* ordered W0.5Mo0.5Al5 (space group P312, trigonal): PET-OMat-S (machine-learned potential) atomic volume 15.4 Å³ per atom
* CdCa3O4 (space group P4/mmm, tetragonal): SevenNet-l3i5 (machine-learned potential) atomic volume 14.0 Å³ per atom
* ordered CdS0.5Te0.5 (space group P4/mmm, tetragonal): PET-OMat-S (machine-learned potential) atomic volume 25.1 Å³ per atom
* GaAgTe2 (space group Ama2, orthorhombic): PET-OMat-S (machine-learned potential) atomic volume 32.1 Å³ per atom; vs lab value: GaAgTe2 (I-42d): volume = 29.51 Å³/atom (diffraction)
* RbOH (space group Cmcm, orthorhombic), -1% biaxial strain in the (001) plane: revPBE (remark: doubtful: it relaxed to a cell whose proportions differ from the given one's by over 8%) atomic volume 20.7 Å³ per atom
* Ti4HfC2N3 (space group R3m, rhombohedral), -0.5% biaxial strain in the (0001) plane: DFT (PBEsol) atomic volume 9.9 Å³ per atom
* Sc4YN5 (space group C2/m, monoclinic), -2% biaxial strain in the (001) plane: r2SCAN meta-GGA atomic volume 11.8 Å³ per atom
* AgO4I (space group I-42m, tetragonal), +2% biaxial strain in the (001) plane: r²SCAN+rVV10 atomic volume 15.5 Å³ per atom; vs lab value: unstrained AgO4I (I41/a): volume = 14.51 Å³/atom (diffraction)
* Ru3ScC (space group Pm-3m, cubic): DFT (PBE) atomic volume 13.5 Å³ per atom
* ordered AlAs0.5Sb0.5 (space group R3m, rhombohedral): RPBE atomic volume 27.4 Å³ per atom
* ordered Hf0.25Zr0.75N (space group P4/mmm, tetragonal), +2.4% biaxial strain in the (001) plane: PET-MAD-S 1.6 (machine-learned potential) atomic volume 12.5 Å³ per atom
* bcc Ag: DFT (PBE) atomic volume 18.0 Å³ per atom; vs lab value: Ag (Fm-3m): volume = 17.05 Å³/atom (293 K, diffraction)